Simulation summary

SevenNet-0+D3(BJ) (machine-learned potential) predicts that CuSrO<sub>6</sub>I (space group P312, trigonal) (-0.75% uniaxial strain along [1-100]) has a volume of 14 Å³ per atom.

r2SCAN predicts that SnInTi<sub>6</sub> (space group P-6m2, hexagonal) has a lowest optical phonon at the zone centre (negative if imaginary) of 97.88 cm⁻¹.

r²SCAN+SOC gives ZnAgAu<sub>2</sub>Y<sub>2</sub>Mg<sub>2</sub> (space group P-4m2, tetragonal) a density of states within about 0.2 eV of the Fermi level of 0.539 states/eV per atom.

r2SCAN gives Pb3ZnSe3Te (space group R3m) a formation energy of -0.5 eV per atom.

r²SCAN+rVV10 predicts that alpha-PbO (space group P4/nmm) (+1.5% biaxial strain in the (110) plane) has a calculated smallest direct gap of 2.627 eV. Measurements on unstrained PbO (P4/nmm) find a smallest direct gap of 2.84 eV (300 K, optical absorption).

r2SCAN gives InMgCsBr<sub>2</sub>Cl<sub>4</sub> (space group C2, monoclinic) a density of 3.108 g/cm³, a mean distance to the nearest neighbour of 2.645 Å, a lattice constant a of 6.785 Å, a lattice constant b of 11.33 Å, a lattice constant c of 7.999 Å and a β of the conventional cell of 94.33 °.

MACE-MPA-0 (machine-learned potential) gives Rh2AlB2 (space group I4/mmm) a lowest optical phonon at the zone centre (negative if imaginary) of 117.8 cm⁻¹.

rVV10 gives MoNbS<sub>3</sub>Se (space group P3m1, trigonal) (+0.75% uniaxial strain along [11-20]) (remark: without LO-TO splitting) a highest zone-center phonon of 396 cm⁻¹.